With PBEsol, we obtain for γ′-TaCo3 (+2% uniaxial deformation along [001]) a calculated E_g of 0.00 eV. Calculations on antifluorite K2Te (under 1.5 GPa pressure) with PBEsol yield a calculated E_g of 2.36 eV. Calculations on GaAlN2 [P4/nmm] with PBEsol yield a calculated E_g of 1.95 eV. As measured, LiF (Fm-3m) at ambient pressure has an optical gap of 12.61 eV (at an unstated temperature). With HSE06, we obtain for LiF [Fm-3m] (at 12 GPa) a calculated E_g of 12.92 eV. Calculations on half-Heusler YNiSb (+1.5% uniaxial deformation along [001]) with GW (G0W0 from PBE) yield a calculated E_g of 0.83 eV. Experiment gives Si (Fd-3m) a band gap of 1.12 eV (diamond structure). Calculations on diamond cubic Si [Fd-3m] with GW (G0W0 from LDA) yield a calculated E_g of 1.14 eV. Measurements on unstrained MgO (Fm-3m) find a band gap of 7.6 eV. With GW (G0W0 from PBE), we obtain for MgO [Fm-3m] (+6.75% [001]/[110] shear strain) a calculated E_g of 6.83 eV. Calculations on half-Heusler TiCoSb [F-43m] with GW (G0W0 from PBE) yield a calculated E_g of 1.44 eV. With LAK, we obtain for YRu2Si2 [Fmmm] a calculated E_g of 0.00 eV. With HSE06@PBE, we obtain for HfSnSe4 [I-4] (lattice fixed to that of HfSnS4) a calculated E_g of 1.58 eV. In experiments on PtS (P42/mmc) at ambient pressure, the optical gap is 0.8 eV (300 K, direct). With HSE06@PBE, we obtain for PtS [P42/mmc] (at 10 GPa) a calculated E_g of 1.45 eV. Calculations on MgHgS2 [P-4m2] (-3% [001] uniaxial strain, lateral dimensions fixed) with GW (G0W0 from PBE) yield a calculated E_g of 2.07 eV.